Computed values

## 1T-HfS2 (P-3m1), sheet, 2 layers
r²SCAN+rVV10 results
CBM depth below vacuum: 5.19 eV

## ordered In0.75Ga0.25Se (Pm)
SevenNet-0+D3(BJ) (machine-learned potential) results
formation energy: -0.51 eV/atom

## romarchite (SnO), two-dimensional structure, 1-layer slab
PBE+D3(BJ) results
cleavage energy E_cl: 0.54 J m-2

## rhombohedral Sb2Se3 (R-3m), two-dimensional structure, 3-layer-thick film
LDA results
CBM depth below vacuum: 5.34 eV
experiment: Sb2Se3 (Pnma): electron affinity = 4.15 eV

## WTe2 (Pmn2_1)
PBE results
N(E) within ~0.4 eV of E_F: 0.293 states/eV per atom

## (11-20) CuPt-ordered Ga0.5Al0.5As surface (R3m), t_film = 6.0 Å
r2SCAN results
surface formation energy: 0.84 J m-2

## Li2RhPtGa4 (R-3m), substitutional tin impurity at the gallium site (14-fold site), +2% biaxial strain in the (0001) plane (cubic {111}), 1 in 16 substituted
PBE results
substitution energy: 0.36 eV

## PtIn2 (Fm-3m), (111) surface, 7.5 Å film
PBE results
mean nearest-neighbour distance: 2.793 Å
separation of the film's two opposite outermost atomic planes: 5.543 Å
minimum distance between any two atoms: 2.791 Å

## zinc-blende InAs (F-43m)
PBEsol results
cell volume per atom: 28.3 Å3/atom
experiment: volume = 27.79 Å³/atom (diffraction)

## (110) SrCaPCl surface (P4/mmm), t_film = 6.1 Å
r2SCAN results
ionization potential: 3.73 eV

## (100) ordered Hf0.5Ti0.5O2 surface (C2/m), t_film = 6.0 Å
PBEsol results
CBM depth below vacuum: 3.96 eV

## AlH3 (Pnnm), substitutional germanium impurity at the aluminum site (site 2 of 2), doped with 8.33% germanium
r²SCAN+D3(BJ) results
remark: doubtful
M_tot per cell: 1 μB

## ZrTaC2 (R-3m), neutral Ta vacancy, 28-atom cell, from the pure elements
PBE results
remark: doubtful: it includes the strain energy of another functional's geometry
defect formation energy: 6.48 eV

## 4H-ZnS (P6_3mc), neutral vacant zinc site (site 1 of 2), 32-atom supercell at +1.6% (0001) epitaxial strain
PBE results
remark: doubtful: the moment doesn't fit the electron count, so bands are partly filled on this k-mesh
M_tot per cell: 1.272 μB
highest spin magnetic moment among all atomic sites: 0.133 μB

## 3R-CaSi2 (R-3m), neutral carbon interstitial, 48-atom supercell at -1.2% (0001) epitaxial strain
r2SCAN results
N(E) within ~0.4 eV of E_F: 0.152 states/eV per atom

## NiAl2 (P-3m1), substitutional cadmium impurity at the aluminum site, doped with 12.5% cadmium
r2SCAN results
a: 2.801 Å
unit-cell parameter c: 6.158 Å
mean distance between the dopant and its 3 nearest neighbours: 2.649 Å
volume change per atom: 4.008 %